Simulation summary

formula & space group & system & theory & remark & result & observed \\
\hline
cubic perovskite CsCaF$_3$ & Pm$\bar{3}$m & bismuth substituting for calcium, 1 in every 7 substituted & GGA-PBEsol & - & lattice constant a 4.538 Å; mean distance from the doped site to its 6 nearest neighbours 2.388 Å; change in volume per atom 2.678 % & - \\
MnNiP & P-62m & - & GGA-PBEsol & - & lattice constant a 5.781 Å; lattice constant c 3.404 Å & - \\
ordered In$_{1.5}$Ga$_{0.5}$O$_3$ & R32 & - & GGA-PBEsol & - & lattice constant a 5.392 Å; lattice constant c 28.54 Å; density 7.074 g/cm³; mean distance to the nearest neighbour 2.053 Å; mean distance from Ga to its 6 nearest neighbours 2.030 Å & - \\
Ga3AlN4 & Cm & Zn substituting for Ga (site 1 of 3), 1 in 12 & GGA-PBEsol & - & lattice constant a 11.70 Å; lattice constant b 3.161 Å; lattice constant c 5.472 Å; mean distance from the doped site to its 4 nearest neighbours 1.993 Å; change in volume per atom 0.203 % & - \\
BaPCl & Cc & sulfur substituting for chlorine, (001) biaxial strain ε$_∥$ = -3% (ordered-cell indexing), 12.5% S & GGA-PBEsol & - & lattice constant a 8.911 Å; lattice constant b 4.596 Å; lattice constant c 9.608 Å; mean distance from the doped site to its nearest neighbour 2.090 Å; change in volume per atom -0.095 % & - \\
InAl2P3 & Cmc21 & - & GGA-PBE & - & lattice constant a 11.95 Å; lattice constant b 6.902 Å; lattice constant c 6.542 Å; density 3.222 g/cm³; mean distance to the nearest neighbour 2.411 Å; shortest distance between two atoms 2.376 Å & - \\
Zn$_2$CoGaN & P4/mmm & - & GGA-PBE & - & lattice constant a 4.268 Å; lattice constant c 3.688 Å; density 6.758 g/cm³; mean distance to the nearest neighbour 2.155 Å; mean distance from Zn to its 2 nearest neighbours 2.134 Å & - \\
Sr$_2$PH & P3m1 & - & GGA-PBEsol & - & lattice constant a 4.398 Å; lattice constant c 6.831 Å; density 3.007 g/cm³; mean distance to the nearest neighbour 2.686 Å; shortest distance between two atoms 2.501 Å & - \\
In$_3$GaAl$_2$As$_6$ & P3m1 & magnesium substituting for indium (site 3 of 3), 1 in every 9 substituted & GGA-PBEsol & - & lattice constant a 4.121 Å; lattice constant c 20.62 Å; mean distance from the doped site to its 4 nearest neighbours 2.559 Å; change in volume per atom -0.544 % & - \\
TiCrC$_2$ & R$\bar{3}$m & - & GGA-PBE & doubtful & lattice constant a 2.960 Å; lattice constant c 14.57 Å; density 5.583 g/cm³; mean distance to the nearest neighbour 2.079 Å; shortest distance between two atoms 2.060 Å & - \\
Ca$_3$GeS & Pm$\bar{3}$m & - & GGA-PBE & - & lattice constant a 5.256 Å; density 2.573 g/cm³; mean distance to the nearest neighbour 2.845 Å; mean distance from S to its 6 nearest neighbours 2.628 Å & - \\
Co3InSnS2 & R-3m & P substituting for Sn, 1 in 4 & GGA-PBEsol & - & lattice constant a 5.158 Å; lattice constant c 13.45 Å; mean distance from the doped site to its 6 nearest neighbours 2.431 Å; change in volume per atom -1.804 % & - \\
orthorhombic GeS & Pnma & - & rev-vdW-DF2 & - & lattice constant a 10.59 Å; lattice constant b 3.669 Å; lattice constant c 4.311 Å; density 4.153 g/cm³; mean distance to the nearest neighbour 2.453 Å; mean spacing of the layers 5.293 Å & a = 10.481, b = 3.646, c = 4.299 Å (diffraction, on the paper's own axes), density 4.2 g/cm³ (orthorhombic, B16 type) \\
4H-SiC & - & - & GGA-PBE & - & lattice constant a 3.094 Å; lattice constant c 10.13 Å; density 3.171 g/cm³; mean distance to the nearest neighbour 1.894 Å; mean distance from C to its 4 nearest neighbours 1.896 Å & a = 3.073, c = 10.05 Å (4H), density 3.16 g/cm³ (4H) \\
CdZnO2 & P3m1 & - & GGA-PBEsol & - & lattice constant a 3.374 Å; lattice constant c 16.81 Å & - \\
ReGe$_2$ & C2/m & - & r²SCAN & - & lattice constant a 9.049 Å; lattice constant b 3.205 Å; lattice constant c 7.528 Å; density 11.40 g/cm³; mean distance to the nearest neighbour 2.544 Å; β of the conventional cell 117.8 ° & - \\
gallium vanadium carbide GaVC2 & R3m, rhombohedral & - & GGA-PBEsol & - & lattice constant a 3.286 Å; lattice constant c 15.51 Å; density 4.971 g/cm³; mean distance to the nearest neighbour 1.905 Å; shortest distance between two atoms 1.811 Å & - \\
GaAl$_2$PAs$_2$ & P3m1 & sulfur substituting for arsenic (next to 4 Al), 1 in every 8 substituted & GGA-PBEsol & - & lattice constant a 3.956 Å; lattice constant c 9.611 Å; mean distance from the doped site to its 4 nearest neighbours 2.432 Å; change in volume per atom -1.269 % & - \\
HfO$_2$ & P4$_2$/nmc & scandium substituting for hafnium, 25% Sc-doped & GGA-PBEsol & - & lattice constant a 3.550 Å; lattice constant c 5.037 Å; mean distance from the doped site to its 4 nearest neighbours 2.195 Å; change in volume per atom -1.964 % & - \\
L10 PtPd & P4/mmm & Fe substituting for Pt, under -0.75% of biaxial strain in the (001) plane, 6.25% Fe & GGA-PBE & - & lattice constant a 2.772 Å; lattice constant c 3.975 Å; mean distance from the doped site to its 12 nearest neighbours 2.748 Å; change in volume per atom -0.265 % & - \\
GeSi9 & Cm & In substituting for Si (site 1 of 9), 1 in 27 & GGA-PBEsol & - & lattice constant a 12.89 Å; lattice constant b 3.868 Å; lattice constant c 9.502 Å; mean distance from the doped site to its 4 nearest neighbours 2.536 Å; change in volume per atom 1.800 % & - \\
MoW$_2$N$_3$ & R32 & - & r²SCAN & - & lattice constant a 4.958 Å; lattice constant c 8.629 Å & - \\
LiBC & P6$_3$/mmc & - & GGA-PBE & - & lattice constant a 2.746 Å; lattice constant c 7.024 Å; density 2.154 g/cm³; mean distance to the nearest neighbour 1.846 Å; shortest distance between two atoms 1.586 Å & a = 2.75, c = 7.058 Å (hexagonal layered, ordered B-C layers, x-ray diffraction) \\
In5P2As3 & Cm & C substituting for P (site 2 of 2), 1 in 6 & GGA-PBEsol & - & lattice constant a 7.260 Å; lattice constant b 4.192 Å; lattice constant c 17.32 Å; mean distance from the doped site to its 4 nearest neighbours 2.223 Å; change in volume per atom -3.349 % & - \\
GeSi$_2$N$_4$ & I4$_1$/amd & carbon substituting for nitrogen, 1 in every 16 substituted & r²SCAN & - & lattice constant a 5.592 Å; lattice constant c 7.935 Å; mean distance from the doped site to its 4 nearest neighbours 1.917 Å; change in volume per atom 1.117 % & - \\
TiNbAlC & P$\bar{3}$m1 & - & GGA-PBE & - & lattice constant a 3.091 Å; lattice constant c 13.87 Å & - \\
Rb$_2$PtC$_2$ & P$\bar{3}$m1 & - & GGA-PBEsol & - & lattice constant a 5.346 Å; lattice constant c 5.195 Å; density 5.038 g/cm³; mean distance to the nearest neighbour 2.155 Å; mean distance from Pt to its 2 nearest neighbours 1.960 Å & a = 5.369, c = 5.224 Å (diffraction) \\
Ta$_2$MoSi$_6$ & C222 & - & GGA-PBEsol & - & lattice constant a 4.690 Å; lattice constant b 8.210 Å; lattice constant c 6.522 Å; density 8.283 g/cm³; mean distance to the nearest neighbour 2.546 Å; shortest distance between two atoms 2.530 Å & - \\
ilmenite-type ZnTiO$_3$ & - & - & GGA-PBE & - & lattice constant a 5.126 Å; lattice constant c 14.08 Å; density 5.014 g/cm³; mean distance to the nearest neighbour 1.917 Å; shortest distance between two atoms 1.884 Å & a = 5.077, c = 13.92 Å (ecandrewsite (ilmenite type), powder), density 5.16 g/cm³ \\
ordered MoS$_{1.5}$Te$_{0.5}$ & P3m1 & - & r²SCAN+D3(BJ) & - & lattice constant a 3.254 Å; lattice constant c 12.75 Å & - \\
CrF$_2$ & P2$_1$/c & - & GGA-PBEsol & - & lattice constant a 3.559 Å; lattice constant b 4.641 Å; lattice constant c 5.467 Å; density 3.853 g/cm³; mean distance to the nearest neighbour 1.963 Å; β of the conventional cell 120.8 ° & a = 3.505 Å (diffraction cell quoted from ICSD 31827, on the paper's own axes), density 3.79 g/cm³ (298 K) \\
Sc2AlN3 & Immm & Ge substituting for Al, under -1.5% of biaxial strain in the (001) plane ({110} on the underlying cubic axes), 1 in 5 & GGA-PBEsol & - & lattice constant a 3.015 Å; lattice constant b 4.353 Å; lattice constant c 9.223 Å; mean distance from the doped site to its 6 nearest neighbours 2.093 Å; change in volume per atom 0.178 % & - \\